C2H10GaN (C2/c): calculated and measured properties

Volume. Calculations give 8.97 Å³/atom with r2SCAN+rVV10. In the lab it is 9.79 Å³/atom (150 K, diffraction) and 10.00 Å³/atom (230 K, diffraction).